Calculated properties

LDA (VWN)+SOC gives CuRuNb2 [Cmmm, no. 65] a calculated band gap of 0.00 eV.
TASK predicts that Au2CaGeS4 [I222, no. 23] (with the lattice vectors of CaAg2GeS4) has a calculated band gap of 0.62 eV.
B1WC predicts that TlRb2Gd3S6 [C2/m, no. 12] has a calculated band gap of 2.83 eV.
DFT-LDA gives HfSn4S4Se6 [P3m1, no. 156] a calculated band gap of 0.54 eV.
When unstrained SnAg2BaS4 (I222) is measured, the band gap is 1.77 eV (powder, UV-Vis-NIR diffuse reflectance). DFT (PBEsol) predicts that SnAg2BaS4 [I222, no. 23] (ε_[010] = -1.2%, uniaxial) has a calculated band gap of 0.23 eV.
rMS-RPBEl gives PbIr2Sc [Fm-3m, no. 225] a calculated band gap of 0.00 eV.
Measurements on unstrained Ir (fcc, Fm-3m) find a band gap of 0 eV (a metal, no gap). HSE06 hybrid DFT predicts that hcp iridium (+3.6% (11-20) biaxial strain, out-of-plane dimension fixed) has a calculated band gap of 0.00 eV.
In experiments on Zr2Hf (phase not stated), the band gap is 0 eV (a metal, no gap). HSE03 predicts that Zr2Hf [P6/mmm, no. 191] has a calculated band gap of 0.00 eV.
EV93 predicts that Ca4Pt2FeNiN2 [I4/mmm] has a calculated band gap of 0.00 eV.
rVV10 predicts that AlGa7S8 [P3m1, no. 156] has a calculated band gap of 1.21 eV.
r2SCAN meta-GGA predicts that Zn3Cd2S2Se3 [R3m, no. 160] ((11-20) plane strained biaxially by +2%) has a calculated band gap of 1.02 eV.
PBEsol0+SOC gives Hg4SSeTe2 [I-42m, no. 121] a calculated band gap of 0.59 eV.